First-principles data

α-Ga2O3 (R-3c) (-0.75% uniaxial strain along [1-100]) was studied in GFN1-xTB (tight binding), where its cell volume per atom equals 10.4 Å3/atom. Experiment gives unstrained Ga2O3 (C2/m) a volume of 10.44 Å³/atom (273 K, diffraction).
Within DFT-PBEsol, sillimanite (Al2SiO5) (-3% biaxial strain in the (100) plane) is found to have a cell volume per atom of 10.2 Å3/atom. In the lab, unstrained Al2SiO5 (Pnma) shows a volume of 10.35 Å³/atom (diffraction).
Within DFT-PBE, ScBN2 (Pmmn) is found to have a cell volume per atom of 9.8 Å3/atom.
PdAuSn2 (P-3m1) was studied in DFT-PBE, where its cell volume per atom equals 22.1 Å3/atom.
Within DFT-r2SCAN, rock-salt SrTe (Fm-3m) is found to have a cell volume per atom of 37.8 Å3/atom.
Within DFT-r2SCAN, HfZrTiO6 (P3m1) is found to have a cell volume per atom of 10.3 Å3/atom.
cubic zirconium monocarbide was studied in DFT-r2SCAN, where its cell volume per atom equals 13.1 Å3/atom. As measured, ZrC (Fm-3m) has a volume of 12.98 Å³/atom (298 K, diffraction).
Fe2CoNi (P4/mmm) was studied in DFT-PBE, where its cell volume per atom equals 11.5 Å3/atom.
TaVO5 (Pm) (at 3 GPa) was studied in DFT-PBEsol, where its cell volume per atom equals 11.9 Å3/atom. In experiments on TaVO5 (Pnma) at ambient pressure, the volume is 16.19 Å³/atom (diffraction).
Within DFT-PBEsol, MnFePt6 (P4/mmm) (+1% uniaxial strain along [110]) is found to have a cell volume per atom of 14.5 Å3/atom.
BiSb5Te6 (P3m1) (+0.8% biaxial strain in the (0001) plane) was studied in PET-OMAD-S+D3(BJ) (machine-learned potential), where its cell volume per atom equals 29.8 Å3/atom.
ordered In0.5Ga0.5Te (P-6m2) (+0.8% biaxial strain in the (0001) plane) was studied in PET-OMAD-S+D3(BJ) (machine-learned potential), where its cell volume per atom equals 30.7 Å3/atom.
CaHgBr3 (R3c) was studied in DFT-PBEsol, where its cell volume per atom equals 31.7 Å3/atom.
CSi9 (Cm) was studied in GFN1-xTB (tight binding), where its cell volume per atom equals 19.4 Å3/atom.
NaCl-type indium(III) phosphide was studied in MS2, where its cell volume per atom equals 20.5 Å3/atom. When InP (F-43m) is measured, the volume is 25.03 Å³/atom (diffraction).
ordered W0.5Mo0.5S2 (P-6m2) was studied in GFN1-xTB (tight binding) (remark: doubtful: it relaxed to a cell whose proportions differ from the given one's by over 8%), where its cell volume per atom equals 17.3 Å3/atom.
hexagonal diamond Si (P63/mmc) was studied in DFT-r2SCAN, where its cell volume per atom equals 20.1 Å3/atom. Experiment gives Si (Fd-3m) a volume of 20.02 Å³/atom (300 K, diffraction).
Within DFT-PBEsol, Ti (Fm-3m) is found to have a cell volume per atom of 16.7 Å3/atom. Experiment gives Ti (P63/mmc) a volume of 17.64 Å³/atom (diffraction).
La2Fe4Si3Sb (P4mm) was studied in DFT-PBE, where its cell volume per atom equals 17.3 Å3/atom.
Within revPBE, Li2YBiS4 (C2/m) is found to have a cell volume per atom of 21.9 Å3/atom.
Sn2Ge3Se2Te3 (Cm) (+1.5% biaxial strain in the (001) plane) was studied in DFT-PBEsol, where its cell volume per atom equals 27.3 Å3/atom.
Within PET-MAD-S 1.6 (machine-learned potential), ordered PbSe0.6Te0.4 (C2/m) (-1% biaxial strain in the (001) plane) is found to have a cell volume per atom of 31.4 Å3/atom.
AlPb2TaO6 (Pmm2) was studied in DFT-PBE, where its cell volume per atom equals 12.6 Å3/atom.
Within rev-vdW-DF2, CdSnZnO3 (P4mm) is found to have a cell volume per atom of 15.6 Å3/atom.
Within DFT-r2SCAN, V3Al2N (P4132) (+1% biaxial strain in the (001) plane) is found to have a cell volume per atom of 12.1 Å3/atom.
Within DFT-PBE, rock-salt vanadium mononitride (Fm-3m) is found to have a cell volume per atom of 8.7 Å3/atom. Measurements on it find a volume of 8.77 Å³/atom (diffraction).
Within MACE-MPA-0 (machine-learned potential), YRh2Si2 (I4/mmm) is found to have a cell volume per atom of 16.6 Å3/atom.
tetragonal perovskite lead titanium oxide was studied in AM05, where its cell volume per atom equals 12.5 Å3/atom. As measured, PbTiO3 (P4mm) has a volume of 12.62 Å³/atom (298 K, diffraction).
Within PET-OMAD-S (machine-learned potential), PtPbSeTe (P4/mmm) is found to have a cell volume per atom of 23.9 Å3/atom.
Within PET-OMAD-S (machine-learned potential), HgCd4S4Se (I-4m2) is found to have a cell volume per atom of 25.5 Å3/atom.
Within DFT-PBE, Rh2O3(II)-type indium sesquioxide is found to have a cell volume per atom of 12.8 Å3/atom. When In2O3 (R-3c) is measured, the volume is 12.61 Å³/atom (diffraction).
ordered TaAs1.5P0.5 (Cm) (-2% uniaxial strain along [001]) was studied in DFT-PBEsol, where its cell volume per atom equals 17.0 Å3/atom.